Calculated properties

Experiment gives unstrained TiO2 (Pbca) a volume of 10.72 Å³/atom (diffraction). Within SevenNet-0 (machine-learned potential), brookite TiO2 in No. 61 (+3% biaxial strain in the (100) plane) is found to have a cell volume per atom of 11.4 Å³ per atom. Within HSE06@PBE, Cs3RbCl4 in Cmmm (-1% biaxial strain in the (001) plane) is found to have a theoretical lowest direct bandgap of 6.266 eV. monoclinic Al3Cu in No. 12 (+2.4% uniaxial strain along [100]) was studied in DFT (PBEsol), where its distance from Cu to its farthest first-shell neighbor equals 2.871 Å and its average transverse strain equals -0.953 %. tetragonal Hf2SrBaO6 in No. 123 (+1.6% biaxial strain in the (110) plane, other dimensions held) was studied in PBE0@PBE, where its theoretical energy band gap equals 6.08 eV. InGa3Te2Se2 in P3m1 (-1% biaxial strain in the (0001) plane) was studied in PBE+D3(BJ), where its hole effective mass (harmonic mean over directions) equals 0.147 m_0, its strain energy Es equals 1.716 meV atom⁻¹ and its ⟨σ∥⟩ (tension positive) equals -0.902 GPa. Sn2OF2 in C2/m (-0.8% biaxial strain in the (100) plane) was studied in HSE06 hybrid DFT (remark: doubtful: the cell may not be fully relaxed), where its theoretical lowest direct bandgap equals 3.396 eV. When unstrained CuAl (C2/m) is measured, the volume is 14.03 Å³/atom (diffraction). monoclinic CuAl in No. 11 (-1% biaxial strain in the (010) plane) was studied in DFT (PBEsol), where its cell volume per atom equals 13.3 Å³ per atom. Measurements on unstrained AlSb (F-43m) find a highest zone-centre phonon of 319 cm⁻¹ (infrared reststrahlen reflectivity). Within SevenNet-0 (machine-learned potential), AlSb in Pmmn (+1.6% biaxial strain in the (100) plane, other dimensions held) (remark: doubtful; without LO-TO splitting) is found to have a highest phonon wavenumber at q = 0 (without LO–TO splitting) of 111 cm⁻¹. Within optB88-vdW, TiSnS4 in P-3m1 is found to have a cell volume per atom of 21.6 Å³ per atom. Within DFT (PBE), orthorhombic SnGe3Te4 in No. 65 is found to have a cell volume per atom of 28.5 Å³ per atom. Within PBE+U, orthorhombic NiNaPO4 in No. 62 is found to have a magnetic moment per atom of 0.00 μ_B/atom. A two-dimensional crystal of MoTe2 (+4.8% uniaxial strain along a shortest lattice vector) was studied in PBE0@PBE, where its theoretical lowest direct bandgap equals 2.212 eV. Experiment gives unstrained Ni5Gd (CaCu5 type, P6/mmm) a density of 9.07 g/cm³ (X-ray density from lattice constants). Experiment gives unstrained Ni5Gd (Zn5Ca type, P6/mmm) a = 4.91, c = 3.98 Å. Within DFT (PBEsol), hexagonal Ni5Gd in No. 191 (+1.5% uniaxial strain along [11-20]) is found to have a unit-cell edge length a of 4.823 Å, a c lattice constant of 3.888 Å, a D_calc of 9.459 g/cc, a mean NN distance of 2.455 Å, a shortest bond length from Ni to its first coordination sphere of 2.384 Å and a distance from Ni to its farthest first-shell neighbor of 2.449 Å. In experiments on AgCl (Fm-3m), the electronic permittivity is 4 (table mostly at 300 K) and the refractive index is 2.0105 (at 1500 nm, 297.05 K). Within PBE+D3(BJ), NaCl-type AgCl is found to have a direction-averaged optical dielectric constant of 5.122, a long-wavelength index of refraction (isotropic average) of 2.263 and a ne − no of 0.000. Within PBE+U, hexagonal V2K3F9 in No. 190 is found to have a formation enthalpy of -3.18 eV per atom. Al4PAs3 in Amm2 (+1.5% biaxial strain in the (001) plane) was studied in GFN1-xTB (tight binding), where its strain energy Es equals 2.356 meV atom⁻¹ and its ⟨σ∥⟩ (tension positive) equals 1.142 GPa. Within DFT (PBE), trigonal Ge3Si in No. 156 (-1% uniaxial strain along [0001]) is found to have a lowest optical-branch frequency at the BZ center (negative for an imaginary mode) of 58.56 cm⁻¹. Within DFT (PBEsol), trigonal Al2YbGdO6 in No. 164 (at 10 GPa) is found to have a unit-cell edge length a of 3.373 Å, a c lattice constant of 11.25 Å, a D_calc of 7.196 g/cc, a mean NN distance of 1.900 Å, a shortest bond length from Al to its first coordination sphere of 1.781 Å and a distance from Al to its farthest first-shell neighbor of 1.947 Å. When Co3Ti (Pm-3m) at ambient pressure is measured, the volume is 11.38 Å³/atom (diffraction). Within MEAM (force field), L12 Co3Ti (at 8 GPa) is found to have a cell volume per atom of 11.3 Å³ per atom. rutile-type MgF2 (+1.6% uniaxial strain along [110], other dimensions held) was studied in vdW-DF-C09, where its hole effective mass (harmonic mean over directions) equals 3.140 m_0, its strain energy Es equals 1.859 meV atom⁻¹ and its uniaxial stress (+ tensile, − compressive) equals 3.238 GPa. Experiment gives unstrained CsH2PO4 (P21/m) a refractive index of 1.508 (at 589 nm, least principal value, optical microscopy). monoclinic CsH2PO4 in No. 11 (-3% uniaxial strain along [001]) was studied in r2SCAN meta-GGA, where its lowest optical-branch frequency at the BZ center (negative for an imaginary mode) equals -762.1 cm⁻¹, its direction-averaged optical dielectric constant equals 2.352 and its long-wavelength index of refraction (isotropic average) equals 1.534. Within r2SCAN meta-GGA, monoclinic Ti2HfO6 in No. 5 (remark: doubtful: it includes the strain energy of another functional's geometry) is found to have a formation enthalpy of -3.30 eV per atom. trigonal Si2SbAsTe5 in No. 156 was studied in rev-vdW-DF2, where its D_calc equals 5.922 g/cc, its mean NN distance equals 2.910 Å, its unit-cell edge length a equals 4.149 Å, its c lattice constant equals 16.76 Å and its mean Si-site bond distance (CN = 6) equals 2.906 Å. cubic InCo3N in No. 221 was studied in revPBE, where its magnetic moment per atom equals 0.58 μ_B/atom. Al2PCl2Br in P2/m (+4.5% shear strain between [001] and [010]) was studied in PBE+D3(BJ) (remark: doubtful: the cell may not be fully relaxed), where its ε(0) equals 5.7. When unstrained CdS (wurtzite, P63mc) is measured, the bulk modulus is 62 GPa (298 K). CdS in Fm-3m (on the lattice of MnS) was studied in DFT (PBEsol), where its bulk modulus B0 equals 249 GPa. When MoN (phase not stated) is measured, the formation enthalpy is -70 kJ/mol, or -0.363 eV/atom. Within PBE+rVV10L, NiAs-type MoN in No. 194 (remark: doubtful: it includes the strain energy of another functional's geometry) is found to have a formation enthalpy of -0.52 eV per atom. Within DFT (PBEsol), cubic TiHfPb2O6 in No. 225 is found to have a formation enthalpy of -2.44 eV per atom. trigonal Al5GaN6 in No. 156 was studied in MS2, where its theoretical energy band gap equals 3.66 eV. Within PW91, tetragonal PbTiO3 in P4mm (-1.5% biaxial strain in the (110) plane) is found to have a theoretical energy band gap of 1.63 eV. Within DFT (PBEsol), cubic Nb3Mg in No. 223 (+2% biaxial strain in the (001) plane, other dimensions held) is found to have a density of states N(E) averaged over approximately EF ± 0.2 eV of 1.478 states/eV per atom, a strain energy Es of 10.43 meV atom⁻¹ and a ⟨σ∥⟩ (tension positive) of 5.016 GPa. Measurements on AlScO3 (Pnma) find a longitudinal speed of sound of 9.25 km/s (polycrystal, bulk density 4.15 g/cm3). Measurements on AlScO3 (perovskite, Pnma) find a transverse speed of sound of 5.72 km/s (isotropic aggregate value). rhombohedral AlScO3 in No. 155 was studied in SevenNet-l3i5 (machine-learned potential), where its elastic stiffness constant C44 equals 90.53 GPa, its Poisson's ratio (Voigt–Reuss–Hill average) equals 0.290, its isotropic aggregate VP equals 9.162 km s⁻¹, its transverse acoustic velocity vT in polycrystalline form equals 4.984 km s⁻¹ and its elastic-constant Debye temperature TD equals 759.8 K.